Computed values

wurtzite lithium chloride, +0.8% uniaxial deformation along [0001] by DFT-PBE (remark: without LO-TO splitting) -> highest phonon wavenumber at q = 0 (without LO–TO splitting) 363 1/cm; vs experiment: LiCl (Fm-3m): highest zone-centre phonon = 201 cm⁻¹ (film, far-infrared transmission)
rhombohedral ordered Si₀.₅Sn₀.₅ in R-3m, No. 166, biaxially strained by +2% in the (11-20) plane by DFT-PBEsol (remark: without LO-TO splitting) -> highest phonon wavenumber at q = 0 (without LO–TO splitting) 420 1/cm
HfZr in P-6m2, -3% biaxial strain in the (0001) plane by DFT-PBEsol (remark: without LO-TO splitting) -> highest phonon wavenumber at q = 0 (without LO–TO splitting) 145 1/cm
rhombohedral ordered Mg₀.₇₅Zn₀.₂₅Se in R-3m, No. 166 by DFT-PBEsol (remark: without LO-TO splitting) -> highest phonon wavenumber at q = 0 (without LO–TO splitting) 327 1/cm
tetragonal ordered Ga₀.₇₅Al₀.₂₅As in P-4m2, No. 115, biaxially strained by -1% in the (001) plane by GFN1-xTB (tight binding) (remark: without LO-TO splitting) -> highest phonon wavenumber at q = 0 (without LO–TO splitting) 344 1/cm
rhombohedral ordered Sc₀.₅In₀.₅N in R-3m, No. 166, biaxially strained by +1% in the (10-10) plane by DFT-PBEsol (remark: without LO-TO splitting) -> highest phonon wavenumber at q = 0 (without LO–TO splitting) 571 1/cm
tetragonal ordered Ga₀.₁₂₅Al₀.₈₇₅As in P-4m2, No. 115, biaxially strained by +2% in the (001) plane by DFT-PBEsol (remark: without LO-TO splitting) -> highest phonon wavenumber at q = 0 (without LO–TO splitting) 372 1/cm
monoclinic Pt₅Ni₃Ge₂Si₆ in Pm, No. 6 by PET-OMat-S (machine-learned potential) (remark: without LO-TO splitting) -> highest phonon wavenumber at q = 0 (without LO–TO splitting) 407 1/cm
monoclinic Zn₂SiGeN₄ in Pc, No. 7 by MACE-MPA-0 (machine-learned potential) (remark: without LO-TO splitting) -> highest phonon wavenumber at q = 0 (without LO–TO splitting) 839 1/cm
Pb2ZrNbO6 in P4mm by MACE-MPA-0 (machine-learned potential) (remark: without LO-TO splitting) -> highest phonon wavenumber at q = 0 (without LO–TO splitting) 712 1/cm
Ba3ZrNb2O9 in P4/mmm by SevenNet-l3i5 (machine-learned potential) (remark: without LO-TO splitting) -> highest phonon wavenumber at q = 0 (without LO–TO splitting) 519 1/cm
Cd4Se3Te in P3m1, +1.5% uniaxial strain along [0001] by DFT-r2SCAN (remark: without LO-TO splitting) -> highest phonon wavenumber at q = 0 (without LO–TO splitting) 192 1/cm
TiGa3 in Pm-3m, on the lattice of ScGa3 by PET-OMat-S (machine-learned potential) (remark: without LO-TO splitting) -> highest phonon wavenumber at q = 0 (without LO–TO splitting) 191 1/cm
rhombohedral BiSbSe₃ in R3m, No. 160 by PET-MAD-S 1.6+D3(BJ) (machine-learned potential) (remark: without LO-TO splitting) -> highest phonon wavenumber at q = 0 (without LO–TO splitting) 203 1/cm
TaBGe2 in P3m1 by DFT-PBEsol (remark: without LO-TO splitting) -> highest phonon wavenumber at q = 0 (without LO–TO splitting) 554 1/cm
tetragonal ordered Hg₀.₂Zn₀.₈S in I-4m2, No. 119 by MACE-MPA-0 (machine-learned potential) (remark: without LO-TO splitting) -> highest phonon wavenumber at q = 0 (without LO–TO splitting) 300 1/cm
rhombohedral Li₂TaVO₆ in R-3, No. 148 by DFT-PBE (remark: without LO-TO splitting) -> highest phonon wavenumber at q = 0 (without LO–TO splitting) 855 1/cm
hexagonal ordered W₀.₅Mo₀.₅N in P6₃/mmc, No. 194, biaxially strained by -1.5% in the (0001) plane by DFT-PBE (remark: without LO-TO splitting) -> highest phonon wavenumber at q = 0 (without LO–TO splitting) 571 1/cm
trigonal MgZnSSe in P3m1, No. 156 by DFT-PBEsol (remark: without LO-TO splitting) -> highest phonon wavenumber at q = 0 (without LO–TO splitting) 345 1/cm
cubic elemental silicon in Ia-3, No. 206, biaxially strained by -1% in the (001) plane by DFT-PBE (remark: without LO-TO splitting) -> highest phonon wavenumber at q = 0 (without LO–TO splitting) 461 1/cm; vs experiment: unstrained Si (Fd-3m): highest zone-centre phonon = 520.9 cm⁻¹ (Raman)
trigonal ordered Ga₀.₅Al₀.₅P in P3m1, No. 156, -0.8% uniaxial deformation along [0001] by DFT-PBE (remark: without LO-TO splitting) -> highest phonon wavenumber at q = 0 (without LO–TO splitting) 428 1/cm
rhombohedral MgZnZr₂O₆ in R3, No. 146 by MACE-MPA-0 (machine-learned potential) (remark: without LO-TO splitting) -> highest phonon wavenumber at q = 0 (without LO–TO splitting) 696 1/cm
orthorhombic Fe₂CoNi₅ in Pmmm, No. 47 by SevenNet-0 (machine-learned potential) (remark: without LO-TO splitting) -> highest phonon wavenumber at q = 0 (without LO–TO splitting) 281 1/cm
MgCdGe2O4 in Pm by DFT-PBE (remark: without LO-TO splitting) -> highest phonon wavenumber at q = 0 (without LO–TO splitting) 696 1/cm